Calculated properties

ordered PbSe₀.₅S₀.₅ [No. 123] was studied in AM05, where its shear modulus (Hill average) equals 30.27 GPa, its Young's modulus (Hill average) equals 76.22 GPa, its energy of mixing from PbS and PbSe in the Fm-3m structure equals 14.11 meV/atom, its Poisson's ratio (Hill average) equals 0.259, its longitudinal speed of sound in a polycrystal equals 3.455 km/s and its transverse speed of sound in a polycrystal equals 1.970 km/s.
The (001) surface of NiSbSe [P213] (12.1 Å film) was studied in PBE, where its work function equals 4.57 eV.
Within PBE, ordered ZnSn₀.₅Ge₀.₅N₂ [No. 7] is found to have a mean distance from Zn to its 4 nearest neighbours of 2.074 Å.
Within MEAM (force field), Mn₂FeCo [No. 71] is found to have a lowest optical phonon at the zone centre (negative if imaginary) of 75.89 cm⁻¹.
The (11-20) surface of TaNbC [P3m1] (4.7 Å film) was studied in PBEsol, where its density of states within about 0.2 eV of the Fermi level equals 0.821 states/eV per atom.
Experimentally, PbO (Pbcm) has a = 5.489, b = 5.891, c = 4.775 Å (diffraction, on the paper's own axes) and a density of 9.45 g/cm³ (yellow form). β-lead monoxide [No. 57] was studied in r2SCAN+rVV10, where its lattice constant a equals 5.930 Å, its lattice constant b equals 5.509 Å, its lattice constant c equals 4.706 Å, its density equals 9.644 g/cm³, its mean distance to the nearest neighbour equals 2.226 Å and its mean spacing of the layers equals 5.930 Å.
Within r²SCAN, Sn₄As₃ [No. 166] (remark: doubtful) is found to have a density of states within about 0.2 eV of the Fermi level of 0.323 states/eV per atom.
Within r2SCAN+D3(BJ), YTaS₆ [No. 6] is found to have a volume of 20.6 Å³/atom.
The (010) facet of CdSb (cadmium antimonide) [No. 61] (t_film = 8.3 Å) was studied in r²SCAN, where its electron affinity equals 3.72 eV.
Experimentally, ZnSnP2 (I-42d) has an ionisation energy of 5.2 eV. Within rev-vdW-DF2, chalcopyrite zinc tin phosphide(110) (t_film = 4.0 Å) is found to have an ionization energy of 5.51 eV.
A neutral Te-site vacancy (VTe) (next to 3 Nb) in NbMoTe₄ [No. 187] (relative to the pure elements, supercell of 24 atoms) was studied in r²SCAN (remark: doubtful: it includes the strain energy of another functional's geometry), where its defect formation energy equals 1.74 eV.
Within r²SCAN, a free-standing 2D crystal of ordered AlTe₀.₅Se₀.₂₅S₀.₂₅ (remark: doubtful) is found to have an ionization energy of 5.22 eV.